Computed values

ThO2 (Fm-3m) by DD-RSH-CAM => calculated energy gap 7.2 eV [expt.: band gap 5.75 eV]
manganese hexafluorotitanate (P-1) by DFT-HSE06 => calculated energy gap 4.0 eV
RbAuC2 (P4_2/mmc) by DFT-HSE06 => calculated energy gap 3.1 eV
Ba3Mg3SbAs2H3 (R3) by r2SCAN+SOC => calculated energy gap 2.1 eV
magnesium telluride (F-43m) by TPSSh => calculated energy gap 3.3 eV [expt.: band gap 3.5 eV (quoted in the Experimental column of Table 1)]
Zr4FeNi (I422) by AM05 => calculated energy gap 0.0 eV
AlB3P2Sb2 (Cmm2) by DFT-HSE06 (remark: doubtful) => calculated energy gap 0.4 eV
Pd6Ge2Si (P-62m) by DFT-HSE06 => calculated energy gap 0.0 eV
NbSe2I2 (C2/m) by r2SCAN+D3(BJ) => calculated energy gap 1.2 eV
MgCdSeS (Cc) by DFT-HSE06 => calculated energy gap 2.8 eV
BeGaAlSe4 (I-4) by TASK => calculated energy gap 3.1 eV
Y2IrSi (Amm2) by DFT-HSE06 => calculated energy gap 0.0 eV
VSn2Se4Te2 (C2/m) by r2SCAN+rVV10 (remark: not the ground state) => calculated energy gap 0.0 eV
LiGeP (R3m) by WC => calculated energy gap 0.2 eV
In4SbP3 (Pm-3m) by DFT-HSE06 => calculated energy gap 0.0 eV
CsLuSe2 (P6_3/mmc) by B3PW91 => calculated energy gap 3.1 eV